| Formula | Symmetry | Method | Result | expt. |
|---|---|---|---|---|
| Na4Mn2O5 | Fddd | r2SCAN+U | volume 12 Å3/atom | volume 12.05 Å³/atom (diffraction) |
| Au5In4Sn | I4/m | r2SCAN meta-GGA | average interband contribution to Im(ε) in the 800–2500 nm range 41 | - |